Task: estimate the HSE06 result for the Rb2TlBr3(100) surface (space group Immm) (9.5 Å slab).
Answer: E_vac − E_CBM 1.24 eV

Q: What does vdW-DF3-opt2 give for a S-for-As substitution (site 1 of 3) in In3Ga2AlAs6 (space group P1) (1-in-18 replacement) (remark: doubtful: it includes the strain energy of another functional's geometry)?
A: The energy of substitution is -0.33 eV.

Task: estimate the r2SCAN result for the (101) surface of MgY8S4 (space group I4/m) (3.7 Å film).
Answer: vacuum work function 3.13 eV

Q: What does r2SCAN+D3(BJ) give for V16ON (space group Cmmm)?
A: The formation energy per atom is -0.48 eV atom⁻¹.

Task: estimate the r2SCAN+D3(BJ) result for a neutral Ag vacancy (site 1 of 4) in trisilver arsenate (space group P-1) (pure-element reservoirs, 32-atom supercell).
Answer: formation enthalpy 0.92 eV

Q: What does r2SCAN+rVV10 give for C substituting for N (site 2 of 4) in Y6ScGaN8 (space group R-3m) (1 in 24)?
A: The energy of substitution is 4.32 eV.

Q: What does PBEsol give for the HfSnS3Se(110) surface (space group Imm2) (10.4 Å slab)?
A: The E_vac − E_CBM is 5.13 eV.

Task: estimate the TM result for the AuSn2Sb(11-20) surface (space group R-3m) (8.4 Å slab).
Answer: vacuum work function 4.39 eV

Task: estimate the LDA result for a neutral Hf vacancy (next to 6 Se) in Hf2Sn2S3Se5 (space group P3m1) (36-atom cell, from the pure elements) (remark: doubtful: it includes the strain energy of another functional's geometry).
Answer: formation enthalpy 7.47 eV

Task: estimate the r2SCAN result for a Hg-for-Zn substitution in Ni2AuZn (space group P4/mmm) (1-in-8 replacement).
Answer: DOS within ~0.4 eV of E_F 0.748 states/eV per atom, spin polarization near the Fermi level -54.29 %, total spin magnetic moment of the cell 5.555 μ_B and largest on-site spin moment 0.435 μ_B

Task: estimate the PBEsol result for a neutral Li vacancy in lithium hydroselenide (space group Cc) (pure-element reservoirs, 72-atom supercell).
Answer: formation enthalpy 3.41 eV

Q: What does r2SCAN give for TiVSi4 (space group C2/m)?
A: The smallest interatomic separation is 2.364 Å.

Task: estimate the r2SCAN result for a (110)-oriented film of CaYPt2 (slab thickness of about 10 Å, indexed in the ordered cell, Ca atoms nearest the surface replaced with Sc).
Answer: calculated band gap 0.00 eV

Task: estimate the WC result for the AgIn4(100) surface (space group I4/m) (3.4 Å slab) (remark: doubtful: it includes the strain energy of another functional's geometry).
Answer: specific surface energy 0.60 J m⁻²

Task: estimate the CAM-B3LYP result for a Pb-for-Ge substitution in argutite (germanium(IV) oxide) (1-in-8 replacement).
Answer: calculated largest energy gap near the Fermi level 6.076 eV and calculated ε(lowest unoccupied) − ε(highest occupied) 6.076 eV
When undoped GeO2 (rutile, P42/mnm) is measured, the band gap is 4.68 eV (10 K, optical absorption).

Q: What does HSE06 give for a Sb-for-Zr substitution in lead zirconate titanate 50/50 (space group Cm) (1-in-4 replacement)?
A: The calculated largest energy gap near the Fermi level is 2.922 eV and the calculated ε(lowest unoccupied) − ε(highest occupied) is 0.000 eV.